First-principles data

Calculations on hexagonal InRhLa (P-62m, #189) with r²SCAN yield a theoretical electronic band gap of 0.00 eV. With r²SCAN+U, we obtain for cubic MnPbCs2F6 (Fm-3m, #225) a volume of 19.0 Å^3/atom. With HSE06, we obtain for monoclinic BiLa2H3 (C2/m, #12) a theoretical smallest direct band-gap energy Eg,dir of 1.08 eV, a ρ_calc of 7.08 g/cc and a ΔE vs. competing phases of 10 meV per atom. With r²SCAN, we obtain for cubic Cu2LiGe (Fm-3m, #225) a magnetic moment of 0.00 μB per atom. With rev-vdW-DF2, we obtain for orthorhombic In3BrCl2 (Cmcm, #63) a volume of 30.2 Å^3/atom. Calculations on orthorhombic C2H7As (Cmc21, #36) with r²SCAN+D4 yield a volume of 11.2 Å^3/atom. Calculations on monoclinic CrScF5 (C2/c, #15) with r²SCAN+U+rVV10 yield a magnetic moment of 0.00 μB per atom. With r²SCAN+rVV10, we obtain for tetragonal TiRb3Cl4F2 (I4/mmm, #139) a ρ_calc of 2.94 g/cc, a ΔE vs. competing phases of 19 meV per atom and a cohesive energy (E_coh) of 4.06 eV per atom. Calculations on orthorhombic Cr2SrO4 (Pmmn, #59) with r²SCAN+U yield a ρ_calc of 4.82 g/cc and a ΔE vs. competing phases of -82 meV per atom. With PBE, we obtain for D022 tantalum trialuminide a ρ_calc of 6.82 g/cc, a ΔE vs. competing phases of -185 meV per atom, a cohesive energy (E_coh) of 4.92 eV per atom and a density of states at the Fermi energy of 0.18 per eV per atom. When it is measured, the density is 7.02 g/cm³ (298 K) and the cohesive energy is 4.79 eV per atom (DO22, derived from heat of formation). Calculations on VMnP (Pnma) (transition: Néel) with PBE disordered spins, mean field yield a mean-field Néel temperature T_N from disordered spin configurations of 523 K. Calculations on TiVC2 (I41/amd) with r²SCAN yield a magnetic moment of 0.00 μB per atom. With HSE06, we obtain for monoclinic NiPrO3 (P21/c, #14) (remark: 4f moments left out) a largest atomic magnetic moment of 1.61 μ_B and a net magnetization of 0.00 T. Calculations on tetragonal In5RhLa (P4/mmm, #123) with r²SCAN yield a bulk modulus B of 73 GPa. Calculations on orthorhombic vanadium pentoxide (Pmmn, #59) with r²SCAN+rVV10 yield a volume of 12.3 Å^3/atom. Measurements on it find a volume of 12.80 Å³/atom (292 K, diffraction). With HSE06, we obtain for rhombohedral Ag3Te4Cl (R3m, #160) a theoretical electronic band gap of 1.06 eV.